Crystal & Symmetry & Case & Theory & Remark & Result & expt. \\
\hline
PtLi7 & Fm-3m & +2% biaxial strain in the (001) plane & hybrid DFT (HSE06) & - & theoretical band gap 0.00 eV & - \\
BeHgZn8Se6Te4 & C2 & - & DFT (LDA) & - & theoretical smallest direct gap 0.762 eV & - \\
W4Pd5Pt3 & C2 & - & DFT (LDA) & - & theoretical band gap 0.00 eV & - \\
enargite-type Cu$_{3}$PSe$_{4}$ & - & - & AM05 & - & volume 20.8 Å³/atom & volume 20.45 Å³/atom (diffraction) \\
CdHg$_{2}$ZnS$_{4}$ & P1, no. 1 & - & DFT-PBEsol & - & hole mass (harmonic mean over directions) 0.123 m_e; energy relative to the I-42m order 7.082 meV/atom & - \\
SrAu$_{2}$GeS$_{2}$Se$_{2}$ & P1, no. 1 & - & HSE12s & doubtful: the cells may differ in a second way, such as a distortion that only some of them made, so their differences needn't come from the stated change & theoretical band gap 2.41 eV & - \\
SrB2S4 & Cccm & - & DFT (r2SCAN) & - & transverse speed of sound in a polycrystal 3.163 km/s; elastic Debye temperature 387.8 K & - \\
Sc$_{2}$TiInO$_{6}$ & R3, no. 146 & - & DFT (r2SCAN) & - & volume 11.8 Å³/atom & - \\
BaSr$_{3}$Ca$_{4}$Bi$_{4}$S$_{2}$ & Amm2, no. 38 & - & DFT-PBEsol & - & volume 33.6 Å³/atom & - \\
bcc SF$_{6}$ & Im$\bar{3}$m, no. 229 & under 2 GPa & rev-vdW-DF2 & doubtful: two programs disagree under rev-vdW-DF2 & volume 12.5 Å³/atom & SF6 (C2/m) at ambient pressure: volume 12.64 Å³/atom (diffraction) \\
RbKPb$_{2}$P$_{2}$ & P3m1, no. 156 & - & M06-SX & - & theoretical smallest direct gap 1.030 eV & - \\
NiZrGeAs & P4/nmm, no. 129 & under 4 GPa & DFT-PBEsol & - & density of states within about 0.2 eV of the Fermi level 0.722 states/eV per atom; spin polarisation near the Fermi level -20.22 %; largest spin moment on one atom 0.145 μB & - \\